DFT results

When cubic zirconium dioxide (Fm-3m, cubic) is calculated with DFT (PBEsol), the direction-averaged hole mass m_h (harmonic mean) is 0.698 m_e, the Voigt–Reuss–Hill shear modulus is 123.9 GPa, the polycrystalline Young's modulus (Hill) is 320.0 GPa, the elastic tensor component C11 is 555.5 GPa and the elastic tensor component C12 is 105.2 GPa. Experiment gives it a Young's modulus of 200 GPa (cubic, ceramic, 293 K), a C11 of 410 GPa (cubic, single crystal, Y2O3-stabilised, 4-20 wt% Y2O3) and a C12 of 110 GPa (cubic, single crystal, Y2O3-stabilised, 4-20 wt% Y2O3). Experiment gives ZrO2 (monoclinic, P21/c) a shear modulus of 97 GPa (polycrystal, extrapolated to zero porosity). When Hf2SnGeO8 (Cmm2, orthorhombic) is calculated with MACE-MPA-0 (machine-learned potential), the incompressibility is 191 GPa. We ran PET-OMat-S (machine-learned potential) on LaPdFeGe2 (F222, orthorhombic) (ε_biax = -1.6% in the (001) plane) and found that its strain energy per atom is 2.783 meV per atom and its average in-plane stress (tensile positive) is -1.391 GPa. We ran DFT (PBE) on a sheet of Ga2TeSe (+4.5% uniaxial strain along a shortest lattice vector, other dimensions held) (remark: doubtful) and found that its ionisation energy is 5.72 eV. When MoSSe (P-3m1, trigonal) is calculated with optB88-vdW, the elastic tensor component C33 is 49.26 GPa, the elastic tensor component C44 is 12.39 GPa and the polycrystalline Poisson's ratio ν (Hill average) is 0.240. When GaP (R-3m) is calculated with PBE+D3(BJ), the direction-averaged hole mass m_h (harmonic mean) is 0.214 m_e. Measurements on GaP (sphalerite, F-43m) find a hole mass of 0.67 m_e. We ran MACE-MPA-0 (machine-learned potential) on RuNbO4 (Cmmm) and found that its lowest optical-branch frequency at the BZ center (negative for an imaginary mode) is -98.94 cm-1. When HfCo6Ge4Si2 (P-6m2, hexagonal) is calculated with vdW-DF-cx, the volume per atom is 12.6 Å³/atom. When Mg2CdZnO4 (P3m1, trigonal) (strained +6.75% in shear between [1-100] and [0001]) is calculated with MACE-MPA-0 (machine-learned potential), the strain energy per atom is 5.737 meV per atom and the shear stress is 2.093 GPa. We ran rSCAN on Al4Bi2AsSb (P-42m, tetragonal) and found that its direction-averaged hole mass m_h (harmonic mean) is 0.113 m_e. When PbC2O4 (P-1) (-1% biaxial strain in the (001) plane) is calculated with vdW-DF-cx, the calculated lowest direct band-gap energy E_dir is 2.718 eV. We ran r2SCAN+rVV10 on CuO (cupric oxide) (P63/mmc, hexagonal) and found that its volume per atom is 12.1 Å³/atom. In the lab, CuO (C2/c) shows a volume of 10.13 Å³/atom (diffraction). We ran DFT (PBE) on Ca5As3H (P63/mcm, hexagonal) (ε_biax = -2% in the (0001) plane) and found that its volume per atom is 22.6 Å³/atom. When KLuS2 (potassium lutetium sulfide) (R-3m, rhombohedral) is calculated with PET-MAD-S 1.6+D3(BJ) (machine-learned potential), the volume per atom is 24.0 Å³/atom. Experiment gives it a volume of 24.61 Å³/atom (301 K, diffraction). When Ag3Cu3Sn2 (Pm, monoclinic) (uniaxially strained by +3% along [100], zero transverse strain) is calculated with DFT (PBE), the avg. NN distance r_NN is 2.750 Å, the shortest Ag–X distance (X in the first shell) is 2.764 Å and the longest center-to-vertex distance in the Ag coordination polyhedron is 3.390 Å. We ran DFT (r2SCAN) on Ba2SnTiO6 (P4mm, tetragonal) (strained +1.5% in shear between [001] and [100]) and found that its CBM effective mass is 0.52 m_e. When CoMnNi (P3m1, trigonal) is calculated with DFT (PBEsol) (remark: doubtful), the mass density is 9.412 g cm⁻³, the avg. NN distance r_NN is 2.384 Å, the lattice parameter a is 2.425 Å, the c-axis length is 5.976 Å and the average distance from the Mn site to its 12 nearest neighbors is 2.419 Å. We ran DFT (PBEsol) on M′-type neodymium tantalate (ε_biax = +1% in the (010) plane) and found that its volume per atom is 13.1 Å³/atom. Experimentally, unstrained NdTaO4 (C2/c) has a volume of 13.06 Å³/atom (diffraction). When ZnRuPBi (R3m, rhombohedral) (keeping the CdRuPBi lattice) is calculated with DFT (r2SCAN), the DOS near E_F (about ±0.2 eV) is 0.652 states/eV per atom and the average Fermi velocity is 4.570 10⁵ m/s. We ran DFT (r2SCAN) on NbMo (Pm-3m, cubic) (keeping the WMo lattice) and found that its DOS near E_F (about ±0.2 eV) is 0.529 states/eV per atom and its average Fermi velocity is 9.196 10⁵ m/s. We ran PET-MAD-S 1.6 (machine-learned potential) on Nb2W2Se5Te3 (P3m1, trigonal) (remark: doubtful: it includes the strain energy of another functional's geometry) and found that its formation energy from the elements is -0.59 eV/atom. When RbAgF3 (Pm-3m, cubic) (starting from the Pm-3m structure) is calculated with DFT (r2SCAN), the formation energy from the elements is -2.07 eV/atom. We ran DFT-LDA on CoGa3 (P42/mnm, tetragonal) (uniaxial strain ∥ [001]: -1.5%) (remark: doubtful: the average over energy may be far from the value at the Fermi level itself, and can even change the other way) and found that its DOS near E_F (about ±0.4 eV) is 0.330 states/eV per atom. We ran MACE-MPA-0 (machine-learned potential) on Ti12Cd2TlSn (P-6m2, hexagonal) and found that its Voigt–Reuss–Hill shear modulus is 24.29 GPa, its polycrystalline Young's modulus (Hill) is 67.88 GPa, its elastic tensor component C11 is 142.6 GPa, its elastic tensor component C12 is 122.3 GPa, its elastic tensor component C13 is 66.07 GPa and its elastic tensor component C33 is 195.8 GPa.